Simulation summary

At the HSE06@PBE level, CdInGaO4 (Imma) shows a computed band gap of 2.4 eV. According to DFT (PBE), SnSiC2 (P3m1) (P3m1 order with 38% unlike pairs) has a formation energy of 0.4 eV/atom. At the DFT (PBEsol) level, TaWCo₆ (P6̄m2, no. 187) shows a formation energy of -0.2 eV/atom. At the DFT (PBEsol) level, AgCo (R3̄m, no. 166) shows a density of states within about 0.2 eV of the Fermi level of 1.133 states/eV per atom, a mean Fermi velocity of 3.242 10⁵ m/s, a spin polarisation near the Fermi level of -73.98 % and a largest spin moment on one atom of 1.759 μB. According to DFT (PBE), ordered SnS₁.₇₅Se₀.₂₅ (R3m, no. 160) has a formation energy of -0.4 eV/atom. According to DFT (PBEsol), ordered NiP₀.₅As₀.₅ (Amm2, no. 38) (+4.5% [010] uniaxial strain, lateral dimensions fixed) has a density of states within about 0.4 eV of the Fermi level of 0.586 states/eV per atom, an energy relative to the unstrained cell of 18.52 meV/atom and a uniaxial stress, positive in tension of 9.869 GPa. At the DFT (r2SCAN) level, Ga₂In₂AsSb₃ (Pm, no. 6) shows a formation energy of -0.3 eV/atom. According to DFT (r2SCAN), cubic TiC has a volume of 10 Å³/atom. Experimentally, it has a volume of 10.13 Å³/atom (diffraction). At the DFT (PBEsol) level, Sc₅GaN₆ (P4/mmm, no. 123) (+2% biaxial strain parallel to (001), zero out-of-plane strain) shows a mean in-plane stress, positive in tension of 8.916 GPa. According to PW91, Ge₅Si₇ (P3m1, no. 156) has a computed smallest direct gap of 0.591 eV. At the DFT (PBEsol) level, Mg2Zn3O5 (Imm2) (+2.4% biaxial strain in the (010) plane) shows a volume of 12 Å³/atom. According to MACE-MPA-0 (machine-learned potential), cubic BaSnO3 (Pm-3m) has a shear modulus (Hill average) of 83.00 GPa, a Young's modulus (Hill average) of 206.1 GPa, an elastic constant C11 of 246.7 GPa, an elastic constant C12 of 76.05 GPa and an elastic constant C44 of 81.50 GPa. As measured, it has a shear modulus of 99.9 GPa (polycrystal, 95% dense, ultrasonic pulse-echo) and a Young's modulus of 244 GPa (powder, ultrasonic pulse-echo). According to DFT (PBEsol), Pb2MgSSe2 (Immm) has a density of 6.940 g/cm³, a mean distance to the nearest neighbour of 2.791 Å, a lattice constant a of 4.055 Å, a lattice constant b of 5.968 Å, a lattice constant c of 12.43 Å and a mean distance from the Mg site to its 6 nearest neighbours of 2.810 Å. According to DFT (PBEsol), SnTiSi2O8 (Cmmm) has a hole mass (harmonic mean over directions) of 1.521 m_e. At the DFT (PBE) level, In₂Ga₃AlSb₆ (Cm, no. 8) (under +2.4% shear between [010] and [100]) shows a mean distance to the nearest neighbour of 2.717 Å, a shortest distance from In to its first shell of neighbours of 2.808 Å and a longest distance from In to its first shell of neighbours of 2.846 Å. According to PW91, PbSO₄ (Pmn2₁, no. 31) has a computed smallest direct gap of 4.072 eV.